First-principles data

Q: What does PET-OMat-S (machine-learned potential) give for tetragonal Sc4Zn (space group I4/mmm)?
A: The K0 is 56 GPa.

Task: estimate the Stillinger-Weber (force field) result for orthorhombic Cd4S2SeTe (space group Amm2).
Answer: K0 54 GPa

Q: What does DFT-PBEsol give for B2 MoW (space group Pm-3m)?
A: The K0 is 302 GPa.

Q: What does PET-OMat-S (machine-learned potential) give for orthorhombic Ni3Si4Ti2 (space group Cmce)?
A: The K0 is 176 GPa.

Task: estimate the DFT-PBEsol result for tetragonal BaPt2Zn2 (space group I4/mmm).
Answer: K0 94 GPa

Q: What does DFT-PBEsol give for monoclinic Al3Ir2La2 (space group C2/m)?
A: The K0 is 106 GPa.

Task: estimate the DFT-PBEsol result for In4AlAs3Sb2 (space group Cm).
Answer: K0 52 GPa

Q: What does DFT-r2SCAN give for tetragonal AlMn2Zn (space group P4/mmm)?
A: The K0 is 96 GPa.

Q: What does DFT-PBEsol give for tetragonal La4Se5Y (space group I4/mmm)?
A: The K0 is 79 GPa.

Q: What does PET-OMat-S (machine-learned potential) give for tetragonal Ag2LaY (space group P4/mmm)?
A: The K0 is 56 GPa.

In experiments on HfIr3 (Pm-3m), the bulk modulus is 297.9 GPa (sound velocity).
Q: What does PET-MAD-S 1.6 (machine-learned potential) give for L12 HfIr3?
A: The K0 is 251 GPa.

Q: What does DFT-PBEsol give for tetragonal Ge3MoSi3W2 (space group I4mm)?
A: The K0 is 206 GPa.

Q: What does GFN1-xTB (tight binding) give for tetragonal N2TiV (space group P4/mmm)?
A: The K0 is 208 GPa.

Q: What does MACE-MPA-0 (machine-learned potential) give for tetragonal GaMoO4 (space group I4_1md)?
A: The K0 is 183 GPa.

Task: estimate the SevenNet-0 (machine-learned potential) result for cubic AgMgPtZr (space group F-43m).
Answer: K0 122 GPa

Q: What does PET-OMat-S (machine-learned potential) give for monoclinic As3CrMoP (space group Cm)?
A: The K0 is 125 GPa.

Q: What does MACE-MPA-0 (machine-learned potential) give for rhombohedral N3SiSr3 (space group R-3)?
A: The K0 is 58 GPa.

Task: estimate the PET-MAD-S 1.6 (machine-learned potential) result for tetragonal InNSr (space group P4/nmm).
Answer: K0 63 GPa

Q: What does EAM (force field) give for monoclinic AgAuPd16 (space group C2/m)?
A: The K0 is 186 GPa.

Task: estimate the MACE-MPA-0 (machine-learned potential) result for trigonal Ba2Fe2O9SnSr (space group P-3m1).
Answer: K0 122 GPa

Task: estimate the PET-MAD-S 1.6+D3(BJ) (machine-learned potential) result for MgAg2SiS4 (space group I-42m).
Answer: K0 63 GPa

Task: estimate the PET-OMAD-S (machine-learned potential) result for BaY3Ru (space group P63/mmc).
Answer: K0 35 GPa

Q: What does HSE12 give for Li4Sr4Bi3Sb (space group I4mm)?
A: The K0 is 33 GPa.

Q: What does DFT-r2SCAN give for cubic Al3InPt4Ta4 (space group P-43m)?
A: The K0 is 186 GPa.